Simulation summary

Task: estimate the RS-DDH+SOC result for hafnon (HfSiO4) (-3% uniaxial strain along [110], other dimensions held).
Answer: computed electronic band gap 8.29 eV
When unstrained HfSiO4 (amorphous) is measured, the band gap is 6.0 eV.

Task: estimate the PBEsol result for Ba2Ga3Si (P-6m2).
Answer: lowest optical phonon frequency at Γ (imaginary shown as negative) -43.01 cm^-1

Q: What does HSE06 give for MoCuNi2 (Pmm2) (remark: doubtful: it includes the strain energy of another functional's geometry)?
A: The E_form is 0.25 eV atom⁻¹.

Q: What does r²SCAN give for cotunnite (PbCl2) (at 2 GPa)?
A: The cell parameter a is 7.479 Å, the b lattice parameter is 4.489 Å, the lattice parameter c is 8.968 Å, the density ρ is 6.135 g/cm3, the mean nearest-neighbour (NN) spacing is 2.875 Å and the shortest center-to-vertex distance in the Pb coordination polyhedron is 2.874 Å.
Experiment gives PbCl2 (Pnma) a = 7.608, b = 4.525, c = 9.03 Å (diffraction, on the paper's own axes). Experiment gives PbCl2 (Pnma) at ambient pressure a density of 5.99 g/cm³.

Task: estimate the HSE06 result for InAlB2P4 (Pmm2) (at 7.5 GPa).
Answer: lowest optical phonon frequency at Γ (imaginary shown as negative) 87.33 cm^-1

Task: estimate the GFN1-xTB (tight binding) result for Ag2CdI4 (I-42m) (+2.4% biaxial strain in the (100) plane).
Answer: energy relative to the unstrained structure 1.885 meV atom⁻¹ and mean in-plane normal stress in the tension-positive convention 0.325 GPa

Q: What does HSE06 give for NbMoCN (R3m)?
A: The lowest optical phonon frequency at Γ (imaginary shown as negative) is 166.3 cm^-1.

Task: estimate the DD-r2SCANH result for ScInAl2N4 (P2/m).
Answer: computed electronic band gap 3.21 eV